Calculated properties

- monoclinic tungsten(IV) oxide (P21/c): r²SCAN+D4 mean atomic volume 11.0 A^3/atom [measured: volume 11.09 Å³/atom (diffraction)]
- C15 TaCo2 (Fd-3m): DFT-PBE mean atomic volume 12.7 A^3/atom [measured: volume 12.59 Å³/atom (diffraction)]
- molybdenum(II) iodide (MoI2) (Cmce): LAK mean atomic volume 38.0 A^3/atom [measured: volume 34.64 Å³/atom (diffraction)]
- BiCu3S3 (P212121): vdW-DF3-opt2 mean atomic volume 18.6 A^3/atom [measured: volume 19.26 Å³/atom (diffraction)]
- Pb5Ge3O11 (P3): DFT-PBEsol mean atomic volume 17.1 A^3/atom [measured: volume 16.95 Å³/atom (298 K, diffraction)]
- Cr7C3 (Pnma): rVV10 mean atomic volume 9.5 A^3/atom [measured: volume 9.63 Å³/atom (diffraction)]
- V2Ba2Te2O11 (P21/m): DFT-PBE mean atomic volume 17.0 A^3/atom [measured: volume 16.18 Å³/atom (293 K, diffraction)]
- MnCoNiLi3O6 (C2): r²SCAN+U mean atomic volume 8.4 A^3/atom
- rhombohedral CsGeBr3 (R3m): revTPSS mean atomic volume 36.6 A^3/atom
- rock-salt lead monoselenide: revPBE+D3 mean atomic volume 28.5 A^3/atom [measured: volume 28.67 Å³/atom (298 K, diffraction)]
- Na (Im-3m): OFR2 mean atomic volume 35.6 A^3/atom [measured: volume 39.49 Å³/atom (293 K, diffraction)]
- wurtzite magnesium telluride (P63mc): BLYP mean atomic volume 35.7 A^3/atom [measured: volume 32.42 Å³/atom (diffraction)]
- barite-type perchlorate of potash: r²SCANh mean atomic volume 14.9 A^3/atom [measured: volume 14.80 Å³/atom (120 K, diffraction)]
- zinc orthogermanate (Zn2GeO4) (R-3): DFT-PBEsol mean atomic volume 13.3 A^3/atom [measured: volume 13.41 Å³/atom (diffraction)]
- Ti2Ag (I4/mmm): r²SCANh mean atomic volume 17.0 A^3/atom
- Cs3As (P63cm): r²SCAN+rVV10 mean atomic volume 45.4 A^3/atom [measured: volume 46.77 Å³/atom (293 K, diffraction)]
- copper(II) metaarsenite (CuAs2O4) (P42/mbc): LAK mean atomic volume 15.4 A^3/atom [measured: volume 14.65 Å³/atom (diffraction)]
- LuSi (Cmcm): PET-OMATPES (a learned potential that was trained on r²SCAN), at its own relaxed structure and not DFT's mean atomic volume 20.0 A^3/atom
- Cr23C6 (Fm-3m): rev-vdW-DF2 mean atomic volume 10.0 A^3/atom [measured: volume 10.41 Å³/atom (diffraction)]
- cervantite (antimony(III,V) oxide): DFT-PBE mean atomic volume 13.6 A^3/atom [measured: volume 12.90 Å³/atom (diffraction)]
- rock-salt LaTe (Fm-3m): rev-vdW-DF2 mean atomic volume 33.5 A^3/atom [measured: volume 33.11 Å³/atom (diffraction)]
- Cu3SbSe4 (I-42m): rVV10 mean atomic volume 23.9 A^3/atom [measured: volume 22.59 Å³/atom (diffraction)]
- Ni2ZrSn (Fm-3m): DFT-PBEsol mean atomic volume 15.1 A^3/atom [measured: volume 15.38 Å³/atom (diffraction)]
- ottemannite ditin trisulfide (Pnma): DFT-PBE mean atomic volume 25.6 A^3/atom [measured: volume 23.28 Å³/atom (diffraction)]
- InBa2SbSe5 (Cmc21): LAK mean atomic volume 32.1 A^3/atom [measured: volume 29.56 Å³/atom (153 K, diffraction)]
- AgLaSb2 (P4/nmm): rVV10 mean atomic volume 27.6 A^3/atom
- Mo2C (Pbcn): B3LYP mean atomic volume 12.6 A^3/atom
- filled skutterudite Ru4LaSb12: r²SCAN+D4 mean atomic volume 23.7 A^3/atom
- CdI2-type zirconium(IV) selenide: SCAN mean atomic volume 26.6 A^3/atom
- cubic Mo4GaS8: rev-vdW-DF2 mean atomic volume 17.8 A^3/atom [measured: volume 17.77 Å³/atom (diffraction)]
- L21 InMnNi2: DFT-r2SCAN mean atomic volume 13.7 A^3/atom [measured: volume 13.96 Å³/atom (diffraction)]
- B2 IrZr: DFT (LDA) mean atomic volume 17.1 A^3/atom [measured: volume 18.26 Å³/atom (diffraction)]